Crystal	Symmetry	System	Method	Remark	Result	measured
Hf3S4Se2	-	two-dimensional structure, uniaxial strain of -1% in the sheet plane, transverse to the shortest primitive vector	DFT-PBE	-	a 3.694 Å; lattice parameter b 18.93 Å; mean nearest-neighbour distance 2.568 Å; thickness between the outermost atoms 3.313 Å; shortest Hf nearest-neighbour distance 2.533 Å; distance from hafnium to the furthest atom in its first coordination sphere 2.693 Å	-
Co9S8	Fm-3m	-3% uniaxial strain along [001]	PET-OMat-S (machine-learned potential)	-	V/N 13.8 Å³ per atom	unstrained Co9S8 (Fm-3m): volume 14.39 Å³/atom (diffraction)
BaPbHf2O6	Pmm2	-	MACE-MPA-0 (machine-learned potential)	-	lowest optical phonon frequency at Γ (imaginary shown as negative) 28.83 cm⁻¹	-
Nb2W2As3P5	Cm	-1% [010] uniaxial strain	DFT-r2SCAN	doubtful: the average over energy may be far from the value at the Fermi level itself, and can even change the other way	DOS within ~0.4 eV of EF 0.266 states/eV per atom	-